Calculated properties

## WAlO4 (C2/m), P substituting for O (site 1 of 3), 12.5% P
PBEsol results
net spin moment of the cell: 0.973 μB
largest spin moment on one atom: 0.161 μB

## ZrNbMn2 (Fm-3m), (110) surface, 8.7 Å film
r²SCAN results
mean distance to the nearest neighbour: 2.678 Å
distance between the film's outermost nuclei: 8.092 Å
shortest distance between two atoms: 2.585 Å

## ordered HgSe0.2Te0.8(010) (Cm), 9.1 Å film
PBEsol results
remark: doubtful: the cells may differ in a second way, such as a distortion that only some of them made, so their differences needn't come from the stated change
surface energy: 0.2 J/m2

## Li2AgBiCl6 (R3), Ti-for-Bi substitution, 1 in 4
HSE06 results
remark: doubtful: the run may have ended in a false, metastable or unconverged electronic or spin state
theoretical widest gap near the Fermi level: 2.789 eV
theoretical gap between filled and empty levels: 2.789 eV

## Na2TlNbO4(100) (I-42m), 8.8 Å film
PBEsol results
theoretical band gap: 2.5 eV

## CaBiBS4 (C2/m)
TASK results
remark: doubtful
mean electron mass: 0.48 m_e

## PtCu4(001) (I4/m), 5.5 Å film
r²SCAN results
remark: doubtful: the k-mesh, or the interpolation on it, may be too coarse
work function: 4.9 eV

## C14 TiZn2(10-10) (P63/mmc), 8.6 Å film
HSE06 results
theoretical band gap: 0.0 eV

## SrPdZnGa (R3m), Hf substituting for Sr, 1 in 8
r²SCAN results
density of states within about 0.4 eV of the Fermi level: 0.431 states/eV per atom

## TiIrGe(010) (Pnma), 5.9 Å film
PBEsol results
theoretical band gap: 0.0 eV
lab value: bulk TiIrGe (Pnma): band gap 0 eV (a metal, no gap)

## Ga2Se5 (C2/m), sheet, 1 layer
HSE06+D3 results
mean distance to the nearest neighbour: 2.418 Å
height between the outermost atoms: 3.413 Å
lattice constant a: 3.774 Å
lattice constant b: 15.37 Å

## Ag2HgGeS2Se2 (Fmm2)
r²SCAN results
lattice constant a: 8.065 Å
lattice constant b: 8.300 Å
lattice constant c: 11.87 Å

## La2Zn3GaGe4 (P-4m2), neutral Zn on the La site, 30-atom cell, from the pure elements
WC results
remark: doubtful: it includes the strain energy of another functional's geometry
defect formation energy: 3.6 eV

## SrPd3CuAg (P63/mmc)
MACE-MPA-0 (machine-learned potential) results
volume: 19 Å³/atom

## Ca4Mg (P-421c)
SevenNet-l3i5 (machine-learned potential) results
lowest optical phonon at the zone centre (negative if imaginary): 70.83 cm⁻¹

## TaRhCuGa(110) (F-43m), 4.3 Å film
optB88-vdW results
work function: 4.7 eV

## Mg10LaPd2 (P-1)
AM05 results
density of states within about 0.4 eV of the Fermi level: 0.514 states/eV per atom

## ordered CdS0.75Se0.25 (P-4m2), In-for-Cd substitution (next to 2 S and 2 Se), 1 in 16
BLYP results
theoretical widest gap near the Fermi level: 0.696 eV
theoretical gap between filled and empty levels: 0.000 eV

## WMnFe4 (F-43m), neutral W vacancy, 24-atom cell
TM results
density of states within about 0.4 eV of the Fermi level: 0.892 states/eV per atom
spin polarisation near the Fermi level: -13.29 %
largest spin moment on one atom: 3.416 μB

## TaNb2Ge2(100) (P4/mbm), 6.8 Å film
HSE06 results
density of states within about 0.2 eV of the Fermi level: 0.638 states/eV per atom

## ScNiAlO4 (Imma), neutral Sc-on-Ni antisite, 28-atom cell
r²SCAN results
remark: not the ground state
net spin moment of the cell: 5 μB
largest spin moment on one atom: 1.627 μB

## Rb2MnHgCl6 (R-3)
r²SCAN results
remark: not the ground state
theoretical widest gap near the Fermi level: 0.704 eV
theoretical gap between filled and empty levels: 0.704 eV

## Ca2Ir2GaSi (P4mm), neutral interstitial O atom, 24-atom cell, from the pure elements
PBEsol results
defect formation energy: -4.6 eV

## Sr2PdIn2, (001)-cut slab, about 11 Å thick (on the ordered crystal's own axes)
PBEsol results
lattice constant a: 4.431 Å
lattice constant b: 11.78 Å
mean distance to the nearest neighbour: 2.942 Å
height between the outermost atoms: 8.247 Å

## Fe2Co3Ga (C2/m)
MACE-MPA-0 (machine-learned potential) results
shear modulus (Hill average): 69.54 GPa
Young's modulus (Hill average): 185.3 GPa
highest zone-centre vibration of the computed cell: 267.9 cm⁻¹
Poisson's ratio (Hill average): 0.333
longitudinal speed of sound in a polycrystal: 5.753 km/s
transverse speed of sound in a polycrystal: 2.880 km/s

## AuCoO2(11-20) (R-3m), 10.0 Å film
PBEsol results
remark: doubtful
work function: 4.9 eV

## SnPtS2Se2, two-dimensional (2D) nanosheet
HSE06 results
theoretical widest gap near the Fermi level: 1.695 eV
theoretical gap between filled and empty levels: 1.695 eV

## CrMnSe4 (P2/m), two-dimensional (2D) nanosheet, 1 layer
optPBE-vdW results
net moment: 0.9 μB/atom

## MnPd4Zn3 (Pmmm)
PBEsol results
longitudinal speed of sound in a polycrystal: 4.931 km/s
transverse speed of sound in a polycrystal: 2.462 km/s
elastic Debye temperature: 342.3 K

## Cd3Hg3Se2Te4 (P1), As-for-Te substitution (4-fold site), 1 in 8
r²SCAN results
substitution energy: 1.2 eV

## YZrN2 (R-3m), Hf substituting for Zr, 1 in 7
HSE06 results
density of states within about 0.4 eV of the Fermi level: 0.181 states/eV per atom

## ordered Ga0.625Al0.375Sb (Cmm2), neutral Al on the Ga site (site 1 of 4), 32-atom cell
r²SCAN results
mean outward shift of the defect site's first shell of neighbours: 0.010 Å
largest shift of a host atom: 0.011 Å